Computed values

orthorhombic Hf4Co2In5 [Pbam] / DFT (r2SCAN) / density ρ 10.79 g/cc / ΔE vs. competing phases 77 meV/atom / E_coh 4.53 eV atom⁻¹ / density of states at the Fermi level 0.34 per eV per atom
orthorhombic rubidium cadmium tribromide(010) slab [Pnma] / DFT (r2SCAN) / E_surf 0.20 J/m²
A-type samarium(III) oxide / hybrid DFT (HSE06) (remark: 4f levels left out) / computed smallest valence-to-conduction band separation at the same k-point 5.91 eV [measured: Sm2O3 (cubic, Ia-3): band gap 5.0 eV]
orthorhombic Gd3AlO6 [Cmc21], Zn in an interstitial position / DFT (r2SCAN) / E_bind (single Zn interstitial) -4.68 eV / intercalation voltage for one added Zn atom -2.34 V / lattice volume expansion due to a single zinc interstitial 16.1 Å3 / change in total magnetic moment of the cell on adding one Zn atom 0.00 μB
CdZn4Se4S [Imm2], (100) surface / DFT (r2SCAN) / E_surf 0.42 J/m²
alpha-Ga4GeO8 [C2/m] / a fit to the RPA's screening (on r²SCAN's bands) / inverse screening length 1.45 Å⁻¹
BeSnAsP [Cc], (22-1) surface / r²SCAN+rVV10 (remark: may be polar) / E_surf 1.17 J/m²
hexagonal TiIrZn [P63/mmc] / DFT (r2SCAN) (remark: the magnetic order is undecided) / magnetic moment 0.11 μ_B/atom
tetragonal RbBaMn4As4 [P4/mmm] / DFT (r2SCAN) / max. atomic moment 3.87 μB / magnetisation μ0M 0.00 T / magnitude of the spin polarisation P at the Fermi energy 0.00 % / ferromagnetic stabilization energy relative to the lowest competing magnetic order -302 meV per magnetic atom
tetragonal MgInGaTe4 [I-4] / DFT (r2SCAN) / magnetic moment 0.00 μ_B/atom
cubic La3Sn [Pm-3m], elements: metals / DFT (r2SCAN) / ΔE for the lowest-energy site swap of two unlike atoms 1.63 eV
Bi7Ga16AsS32 [I4] / r²SCANh / computed band gap including spin-orbit coupling 2.49 eV / density ρ 4.44 g/cc / ΔE vs. competing phases 10 meV/atom
NbO [Pm-3m], no spin / DFT (r2SCAN) / average volume per atom 12.5 Å3/atom [measured: NbO (Pm-3m): volume 12.44 Å³/atom (diffraction)]
orthorhombic Tl2Cu2SnTe4 [Fmm2], neutral vacancy on the Te sublattice, Te-rich / hybrid DFT (HSE06) / formation enthalpy 0.90 eV
monoclinic AgPd2Se4 [P2/m], neutral vacancy on the Se sublattice, Se-rich / r²SCAN+rVV10 / formation enthalpy 1.38 eV
YSiSe3 [P21/c] / r²SCAN+rVV10 / shallow-acceptor binding energy (hydrogenic effective-mass model) 74.9 meV / effective Bohr radius of a hydrogenic acceptor 6.4 Å / effective static dielectric constant seen by a point charge 15.2
hexagonal BaMn(CO3)F2 [P63/m] / r²SCAN+U / max. atomic moment 4.15 μB / magnetisation μ0M 0.00 T / ferromagnetic stabilization energy relative to the lowest competing magnetic order -8 meV per magnetic atom
cubic ordered In0.875Al0.125Sb [F-43m], Au in an interstitial position / the study of a defect (r²SCAN+rVV10, against HSE06's band edges) / ΔEf of the defect at midgap under optimal growth conditions for its formation 1.49 eV / formation energy of the interstitial with the Fermi level at midgap, referenced to the pure element 1.08 eV
tetragonal ZnIn2SnP4(102) slab [I-42m] / r²SCAN+rVV10 / valence band maximum below the vacuum level 5.37 eV
CaPt [Cmcm], (111) surface / DFT (r2SCAN) / electron work function 3.79 eV
tetragonal WSi [P4/nmm], compare: mixture / RPBE / RPBE band gap 0.00 eV
monoclinic Ga2Ti2O7 [P2/m] / DFT (r2SCAN) / average volume per atom 10.8 Å3/atom
tetragonal ordered Mg0.25Zn0.75Te [I-42m] / r²SCAN+rVV10 / Eb (hydrogenic donor) 22.4 meV / effective Bohr radius of a hydrogenic donor 33.8 Å / effective static dielectric constant seen by a point charge 9.5
tetragonal Th5Si4 [P41212] / DFT (r2SCAN) / density ρ 9.07 g/cc / ΔE vs. competing phases 24 meV/atom / E_coh 6.05 eV atom⁻¹ / density of states at the Fermi level 0.70 per eV per atom
Hg4In5Se [R-3m], (111) surface / r²SCAN+rVV10 / E_surf 0.54 J/m²
trigonal diiron silicide(0001) slab [P-3m1] / the study of adsorption in BEEF-vdW (on RPBE's structures) / standard deviation of the oxygen adsorption energy over the BEEF-vdW ensemble 0.19 eV
tetragonal Ag2ZnSiTe4(101) slab [I-4] / DFT (r2SCAN) / E_surf 0.28 J/m²
orthorhombic ordered Sn0.5Ge0.5O2 [Cmmm] / G0W0 from r²SCAN / computed G₀W₀ gap 3.55 eV
orthorhombic Ca3VN3 [Cmcm] / G0W0 from r²SCAN / computed direct bandgap Eg,dir (G0W0 with SOC) 1.68 eV / computed difference between the direct and fundamental band gaps (G0W0+SOC) 0.00 eV
orthorhombic strontium tellurate [Pbcn] / PBE0 / magnetic moment 0.00 μ_B/atom
TlIn5Se7 [P21/m] / hybrid DFT (HSE06) / computed smallest valence-to-conduction band separation at the same k-point 0.76 eV / computed band gap including spin-orbit coupling 0.74 eV
cubic Sr7CaSn8F48 [Fm-3m] / r²SCAN0 / magnetic moment 0.00 μ_B/atom